First-principles data

| Formula | Space group | Case | Functional | Volume [Å³ per atom] | experiment |
|---|---|---|---|---|---|
| Al2NP | #115 | P = 2 GPa | PBE | 15 | - |
| Br2Cl2CuGa | #8 | - | PBE+D3(BJ) | 23 | - |
| BiKO2 | #166 | - | r²SCAN+D3(BJ) | 17 | BiKO2 (C2/c): volume = 18.92 Å³/atom (diffraction) |
| As2GaK2Na | #72 | - | r²SCAN+D3(BJ) | 26 | volume = 27.31 Å³/atom (diffraction) |
| CF2Sc2 | #164 | - | PBEsol | 13 | - |
| hcp titanium | - | - | PET-OMAD-S (machine-learned potential) | 17 | volume = 17.66 Å³/atom (diffraction) |
| GePd2 | #194 | - | PBE | 15 | - |
| Ba2Cu3O8Y | #123 | P = 8 GPa | MACE-MPA-0 (machine-learned potential) | 12 | - |
| GaInP2 | #156 | - | PBEsol | 23 | - |
| Mo3ReS8 | #25 | ε_biax = +2% in the (010) plane | PBE+D3(BJ) | 18 | - |
| CoMnNi2 | #47 | +0.5% strain applied along the [100] axis | SevenNet-0 (machine-learned potential) | 11 | - |
| Na2O3Zn2 | #96 | ε_biax = -1% in the (100) plane | PBEsol | 13 | unstrained Na2O3Zn2 (P21/c): volume = 12.91 Å³/atom (diffraction) |